First-principles data

rocksalt scandium monosulphide (-1.5% uniaxial strain along [001]) was studied in LAK, where its density of states within about 0.2 eV of the Fermi level equals 0.525 states/eV per atom, its mean Fermi velocity equals 7.372 10⁵ m/s, its energy relative to the unstrained cell equals 3.940 meV/atom and its uniaxial stress, positive in tension equals -3.983 GPa.

Within MS-B86bl, orthorhombic Ti2GaAl3 (Cmmm, no. 65) is found to have a density of states within about 0.2 eV of the Fermi level of 0.410 states/eV per atom.

Within DFT (r2SCAN), orthorhombic Li2GeSiS4 (Fmm2, no. 42) (remark: doubtful) is found to have a mean electron effective mass of 0.36 electron masses.

ZrRh3 (R-3m) was studied in DFT (PBEsol), where its volume equals 14.9 Å³ per atom. Experiment gives ZrRh3 (Pm-3m) a volume of 15.14 Å³/atom (diffraction).

Within DFT (r2SCAN), orthorhombic Hf5Mo (Cmmm, no. 65) (on the lattice of Ta5Mo) is found to have a calculated band gap of 0.00 eV.

Within LAK, cubic boron monoarsenide is found to have a volume of 14.1 Å³ per atom. In experiments on BAs (F-43m), the volume is 13.63 Å³/atom (diffraction).

Within SG4, K2ScF5 (P4/mmm) (remark: without LO-TO splitting) is found to have a highest zone-center phonon frequency of 530 cm⁻¹.

monoclinic Li4S3OH4 (Pm, no. 6) was studied in hybrid DFT (HSE06), where its formation energy equals -1.01 eV per atom.

Within MS0, cubic Rb2NaIrO6 (Fm-3m, no. 225) is found to have a mean electron effective mass of 1.14 electron masses.

Within DFT (r2SCAN), hexagonal cadmium monosulfide (-1.5% uniaxial strain along [1-100]) is found to have a lattice constant a of 4.129 Å, a lattice constant c of 6.796 Å, a density of 4.729 g/cm³, a mean distance to the nearest neighbour of 2.541 Å, a shortest distance from S to its first shell of neighbours of 2.541 Å and a longest distance from S to its first shell of neighbours of 2.550 Å. When unstrained CdS (P63mc) is measured, the density is 4.8 g/cm³ (Ag-activated scintillator). When unstrained CdS (wurtzite, P63mc) is measured, a = 4.16, c = 6.76 Å (300 K).

Rb3ClBr2 (P-3m1) (on the lattice of Cs3ClBr2) was studied in rSCAN, where its calculated band gap equals 4.52 eV.

hexagonal YZrSnC (P63mc, no. 186) was studied in DFT (PBEsol), where its elastic constant C33 equals 208.3 GPa, its elastic constant C44 equals 69.03 GPa, its Poisson's ratio (Hill average) equals 0.230, its longitudinal speed of sound in a polycrystal equals 5.582 km/s, its transverse speed of sound in a polycrystal equals 3.304 km/s and its elastic Debye temperature equals 405.7 K.

Within PBEsol+DMFT, NiSi (Pmmn) is found to have a largest lasting moment of a d shell in the paramagnet of 0.000 μB, a largest instantaneous moment of a d shell of 0.971 μB and a mass enhancement of the quasiparticles of 1.134.

Within DFT (PBEsol), tetragonal MgK2ZnH4F2 (I4/mmm, no. 139) is found to have a transverse speed of sound in a polycrystal of 2.436 km/s and an elastic Debye temperature of 351.4 K.

cubic AlPd3 (Pm-3m, no. 221) was studied in hybrid DFT (HSE06), where its calculated band gap equals 0.00 eV.

Within HSE12s, InZn2 (R-3m) is found to have a density of states within about 0.2 eV of the Fermi level of 0.339 states/eV per atom and a mean Fermi velocity of 12.12 10⁵ m/s.